DFT results

NiCo (space group Pmma); PBEsol+SOC; electronic density of states near the Fermi level (within about 0.2 eV) 1.063 states/eV per atom; highest spin magnetic moment among all atomic sites 1.693 Bohr magnetons; largest magnitude of the atomic orbital moment μL 0.073 Bohr magnetons; vs experiment: NiCo (alloy, Fm-3m): ordered moment = 1.8 μB (for Co, neutron diffuse scattering)